| crystal | symmetry | system | functional | remark | result | experimental value |
|---|---|---|---|---|---|---|
| Nowotny–Juza LiMgAs | - | - | HSE06 | - | computed electronic band gap 1.96 eV | - |
| W2VN3 | P-6m2, #187 | - | RPBE | - | mean atomic volume 10.0 Å3/atom | - |
| 2H-SiC | P63mc | at 5 GPa | GFN1-xTB (tight binding) | - | computed electronic band gap 2.65 eV | SiC (2H, P63mc) at ambient pressure: band gap = 3.2 eV |
| cuprite (Cu2O) | - | +1.5% strain applied along the [001] axis | PET-OMat-S (machine-learned potential) | - | mean atomic volume 13.1 Å3/atom | unstrained Cu2O (Pn-3m): volume = 12.97 Å³/atom (diffraction) |
| antifluorite Rb2Te | Fm-3m | - | GW (G0W0@LDA) | - | computed minimum direct energy gap 3.518 eV | - |
| Zn2TeS | P-4m2 | - | LDA | - | mean atomic volume 22.5 Å3/atom | - |
| cubic F2Pb | - | - | WC | - | mean atomic volume 17.2 Å3/atom | volume = 17.46 Å³/atom (diffraction) |
| rhombohedral LaAlO3 | - | 8 GPa | SCAN | - | mean atomic volume 10.5 Å3/atom | LaAlO3 (R-3c) at ambient pressure: volume = 10.85 Å³/atom (diffraction) |
| rock-salt YS | Fm-3m | +0.8% biaxial strain in the (001) plane | PET-OMAD-S (machine-learned potential) | - | strain energy Es 2.028 meV/atom; average in-plane stress (tensile positive) 1.959 GPa | - |
| NaCl-type NaBr | - | +1% (111) biaxial strain | PBEsol+D3(BJ) | - | mean atomic volume 24.7 Å3/atom | unstrained NaBr (Fm-3m): volume = 26.65 Å³/atom (305 K, diffraction) |
| Pb | Fm-3m | at 4 GPa | PBE | - | computed electronic band gap 0.00 eV | Pb (Fm-3m) at ambient pressure: band gap = 0 eV (a metal, no gap) |
| D022 TaAl3 | I4/mmm, #139 | 9 GPa | PBEsol | - | dilatation ΔV/V -5.613 % | - |
| B1 RbBr | - | 1.5 GPa | PBE | - | incompressibility 19 GPa | RbBr (NaCl structure, Fm-3m) at ambient pressure: bulk modulus = 13 GPa (298 K, adiabatic) |
| zinc-blende AlSb | - | +5.4% [001]/[110] shear strain | PBEsol | - | incompressibility 53 GPa | unstrained AlSb (F-43m): bulk modulus = 59.2 GPa |
| B2 RuAl | Pm-3m | at 3 GPa | PBEsol | - | cell parameter a 2.962 angstrom; calculated density 8.180 g cm⁻³; mean distance to the closest neighbouring atom 2.565 angstrom; shortest bond length from Al to its first coordination sphere 2.565 angstrom; longest Al bond length in the first coordination shell 2.565 angstrom; dilatation ΔV/V -1.310 % | RuAl (Pm-3m) at ambient pressure: a = 2.992 Å (diffraction); RuAl (CsCl type (B2), Pm-3m) at ambient pressure: density = 7.87 g/cm³ (theoretical density) |
| MgZnO2 | R3m, #160 | under biaxial strain of +1.5% in the (0001) plane, other dimensions fixed | PET-MAD-S 1.6 (machine-learned potential) | without LO-TO splitting | highest Γ-point phonon frequency 543 cm⁻¹ | - |
| ZrGeC2 | P3m1, #156 | - | PBEsol | - | elastic stiffness coefficient c33 209.9 GPa; elastic stiffness coefficient c44 37.22 GPa; Poisson's ratio from the Hill-averaged bulk and shear moduli 0.339; longitudinal sound velocity vl (polycrystalline) 6.360 km/s; S-wave velocity of the polycrystalline material 3.138 km/s; Debye characteristic temperature from elastic data 434.1 K | - |
| B2 LiMg | Pm-3m | - | PBEsol | - | electron-phonon interaction constant lambda 0.316; mean free path le of conduction electrons at 300 K 15.44 nm | - |
| halite (NaCl) | - | 6 GPa | SCAN | - | mean atomic volume 18.5 Å3/atom | NaCl (Fm-3m) at ambient pressure: volume = 21.99 Å³/atom (293 K, diffraction) |
| NbAl | I41/amd, #141 | - | PBEsol | - | N(E) within ~0.2 eV of EF 0.544 states/eV per atom; mean magnitude of the group velocity on the Fermi surface 4.335 10⁵ m/s; Hill shear modulus 61.14 GPa; E_Hill 161.8 GPa; elastic stiffness coefficient c11 195.9 GPa; elastic stiffness coefficient c12 162.9 GPa | - |
| MgCdS2 | P3m1, #156 | uniaxial strain ∥ [0001]: +3%, transverse dimensions constant | PBE0@PBE | - | computed electronic band gap 3.53 eV | - |
| zinc-blende InP | - | -1.5% strain applied along the [111] axis | GW (G0W0@PBE) | - | computed minimum direct energy gap 1.259 eV | unstrained InP (F-43m): band gap = 1.3 eV (300 K) |
| MoZr3N4 | P-6m2 | - | PBEsol | - | N(E) within ~0.2 eV of EF 0.555 states/eV per atom; Hill shear modulus 113.6 GPa; E_Hill 300.5 GPa; elastic stiffness coefficient c11 439.3 GPa; elastic stiffness coefficient c12 208.6 GPa; elastic stiffness coefficient c13 184.8 GPa | - |
| La6AlInN2 | Fm-3m | - | PBEsol | - | longitudinal sound velocity vl (polycrystalline) 4.518 km/s; S-wave velocity of the polycrystalline material 2.647 km/s; Debye characteristic temperature from elastic data 296.1 K | - |